Calculations on MgCd2Zn3Se6 (Cm) with r²SCAN+rVV10 yield a calculated widest gap near the Fermi level of 1.604 eV and a calculated gap between filled and empty levels of 1.604 eV.
Calculations on an Al$_\text{P}$ center in chalcopyrite-type CuPN$_2$ (site fraction 1/8) with DFT-PBEsol yield a calculated widest gap near the Fermi level of 1.944 eV and a calculated gap between filled and empty levels of 0.000 eV.
Calculations on a P$_\text{O}$ center in cubic La$_2$CaO$_4$ (Fd$\bar{3}$m, cubic) (site fraction 1/16) with DFT-HSE06 yield a calculated widest gap near the Fermi level of 1.901 eV, a calculated gap between filled and empty levels of 1.472 eV, a net spin moment of the cell of 1 μB and a largest spin moment on one atom of 0.611 μB.
With PBEsol+D3(BJ), we obtain for a Sn$_\text{Si}$ center in monoclinic Cd$_2$Si$_2$P$_3$As (C2, monoclinic) (12.5% Sn doping) a calculated widest gap near the Fermi level of 1.245 eV and a calculated gap between filled and empty levels of 1.245 eV.
Calculations on a neutral Vac$_\text{N}$ center (next to 3 In and 3 Sc) in trigonal In$_2$Sc$_3$YN$_6$ (P$\bar{3}$m1, trigonal) (36-atom supercell) with SCAN+rVV10 yield a calculated widest gap near the Fermi level of 0.829 eV and a calculated gap between filled and empty levels of 0.000 eV.
Calculations on a neutral Vac$_\text{Al}$ center (site 4 of 4) in monoclinic AlScN$_2$ (Pm, monoclinic) (32-atom supercell) with DFT-r2SCAN yield a calculated widest gap near the Fermi level of 1.517 eV and a calculated gap between filled and empty levels of 0.066 eV.
In experiments on Mg2GeO4 (spinel, Fd-3m), the optical gap is 5.1 eV (film, spectroscopic ellipsometry). With HISS, we obtain for Si substituting for Ge in Mg2GeO4 (Fd-3m) (1 in 8) a calculated widest gap near the Fermi level of 6.541 eV and a calculated gap between filled and empty levels of 6.541 eV.
With DFT-HSE06, we obtain for Mg substituting for Na in NaTlO2 (I41/amd) (1 in 8) a calculated widest gap near the Fermi level of 1.021 eV and a calculated gap between filled and empty levels of 0.000 eV.
Calculations on cubic SnGeSi$_{14}$ (F$\bar{4}$3m, cubic) with CAM-B3LYP yield a calculated widest gap near the Fermi level of 3.449 eV and a calculated gap between filled and empty levels of 3.449 eV.
Calculations on trigonal Al$_3$InSc$_2$N$_6$ (P$\bar{3}$m1, trigonal) with DFT-r2SCAN yield a calculated widest gap near the Fermi level of 1.637 eV and a calculated gap between filled and empty levels of 1.637 eV.
With DD-r²SCANH, we obtain for monoclinic AlGaBN$_3$ (Cc, monoclinic) a calculated widest gap near the Fermi level of 6.055 eV and a calculated gap between filled and empty levels of 6.055 eV.
Calculations on a neutral Sb$_\text{P}$ center in tetragonal Ga$_5$PSb$_4$ (I$\bar{4}$, tetragonal) (40-atom supercell) with HSE12s yield a calculated widest gap near the Fermi level of 1.206 eV and a calculated gap between filled and empty levels of 1.206 eV.
Calculations on a Cl$_\text{F}$ center in cubic lutetium fluoride (Pm$\bar{3}$m, cubic) (site fraction 1/24) with DD-RSH-CAM yield a calculated widest gap near the Fermi level of 11.03 eV and a calculated gap between filled and empty levels of 11.03 eV.
With PBE0, we obtain for a Zn$_\text{Cd}$ center in rhombohedral InCdSbSe (R3m, rhombohedral) (site fraction 1/7) a calculated widest gap near the Fermi level of 1.139 eV and a calculated gap between filled and empty levels of 1.139 eV.
Calculations on a Te$_\text{Se}$ center (next to 1 Ga) in monoclinic GaLaSe$_2$ (Pm, monoclinic) (8.33% Te doping) with DFT-PBEsol yield a calculated widest gap near the Fermi level of 0.402 eV and a calculated gap between filled and empty levels of 0.402 eV.
Calculations on a S$_\text{As}$ center in tetragonal Al$_3$AgAs$_2$Se$_2$ (P$\bar{4}$m2, tetragonal) (site fraction 1/8) with DFT-r2SCAN yield a calculated widest gap near the Fermi level of 1.394 eV and a calculated gap between filled and empty levels of 0.000 eV.
Measurements on undoped As2Se3 (amorphous) find an optical gap of 1.76 eV (300 K, liquid quenched). With optB88-vdW, we obtain for a Ti$_\text{As}$ center (6-fold site) in monoclinic arsenic triselenide (C2/m, monoclinic) (4.17% Ti doping) a calculated widest gap near the Fermi level of 0.545 eV.
Measurements on undoped ZrS3 (ZrSe3 type, P21/m) find an optical gap of 2.08 eV (single crystal, indirect exciton gap, E perpendicular to b, optical absorption). Calculations on a C$_\text{S}$ center (site 1 of 3) in monoclinic zirconium trisulfide (P2$_1$/m, monoclinic) (site fraction 1/24) with rVV10 yield a calculated widest gap near the Fermi level of 0.750 eV and a calculated gap between filled and empty levels of 0.750 eV.
With r²SCANh, we obtain for a neutral Vac$_\text{Ge}$ center (site 1 of 2) in trigonal Ge$_3$Si$_3$N$_8$ (P3, trigonal) (28-atom supercell) a calculated widest gap near the Fermi level of 2.078 eV, a calculated gap between filled and empty levels of 1.017 eV, a net spin moment of the cell of 4 μB and a largest spin moment on one atom of 0.691 μB.
With DFT-HSE06, we obtain for a S$_\text{I}$ center in matlockite-type BaFI (25% S doping) a calculated widest gap near the Fermi level of 2.849 eV, a calculated gap between filled and empty levels of 1.733 eV, a net spin moment of the cell of 1 μB and a largest spin moment on one atom of 0.813 μB.
Calculations on orthorhombic potassium uranate (Cmmm, orthorhombic) with DFT-r2SCAN yield a calculated widest gap near the Fermi level of 2.286 eV and a calculated gap between filled and empty levels of 2.286 eV.
With r²SCANh, we obtain for hexagonal Sn$_6$GeO$_8$ (P6$_3$mc, hexagonal) a calculated widest gap near the Fermi level of 2.679 eV and a calculated gap between filled and empty levels of 2.679 eV.
In the lab, undoped YVO4 (zircon, I41/amd) shows a band gap of 3.8 eV (single crystal, optical absorption and reflectance). With DFT-HSE06, we obtain for a S$_\text{O}$ center in scheelite-type yttrium orthovanadate (site fraction 1/16) a calculated widest gap near the Fermi level of 2.906 eV and a calculated gap between filled and empty levels of 2.906 eV.
When Pb3Mg3P2TeO14 (P321) is measured, the band gap is 4.96 eV (trigonal). With DFT-HSE06, we obtain for trigonal Pb$_3$Mg$_3$P$_2$TeO$_{14}$ (P321, trigonal) a calculated widest gap near the Fermi level of 4.774 eV and a calculated gap between filled and empty levels of 4.774 eV.
With HSE12s, we obtain for an Al$_\text{B}$ center in tetragonal Cu$_2$SrB$_2$O$_6$ (I4/mcm, tetragonal) (site fraction 1/8) (remark: not the ground state) a calculated widest gap near the Fermi level of 4.550 eV, a calculated gap between filled and empty levels of 4.550 eV, a net spin moment of the cell of 8 μB and a largest spin moment on one atom of 0.810 μB.
Calculations on tetragonal TlRbClBr (P4/mmm, tetragonal) with DFT-r2SCAN yield a calculated widest gap near the Fermi level of 3.227 eV and a calculated gap between filled and empty levels of 3.227 eV.
With B1WC, we obtain for an Al$_\text{In}$ center (site 1 of 2) in triclinic In$_2$CdSeTe$_3$ (P1, triclinic) (site fraction 1/10) a calculated widest gap near the Fermi level of 1.777 eV and a calculated gap between filled and empty levels of 1.777 eV.
Calculations on a Zn$_\text{In}$ center (site 1 of 5) in monoclinic Ga$_2$In$_5$P$_5$As$_2$ (Cm, monoclinic) (site fraction 1/15) with AK13 (remark: doubtful) yield a calculated widest gap near the Fermi level of 1.007 eV.
Calculations on Co substituting for Pt in PtN2O2 (R-3m) (1 in 7) with DD-RSH-CAM (remark: doubtful: the run may have ended in a false, metastable or unconverged electronic or spin state) yield a calculated widest gap near the Fermi level of 2.484 eV, a net spin moment of the cell of 1 μB and a largest spin moment on one atom of 2.535 μB.
With DFT-HSE06, we obtain for Sn3Ge9Si2 (P1) a calculated widest gap near the Fermi level of 0.521 eV and a calculated gap between filled and empty levels of 0.521 eV.
Calculations on trigonal PtSnHfS$_6$ (P3m1, trigonal) with N12-SX yield a calculated widest gap near the Fermi level of 1.586 eV and a calculated gap between filled and empty levels of 1.586 eV.
With HSE06+D3(BJ), we obtain for a neutral Vac$_\text{H}$ center in rhombohedral YHBrI (R3m, rhombohedral) (28-atom supercell) a calculated widest gap near the Fermi level of 2.211 eV, a calculated gap between filled and empty levels of 1.259 eV, a net spin moment of the cell of 1 μB and a largest spin moment on one atom of 0.167 μB.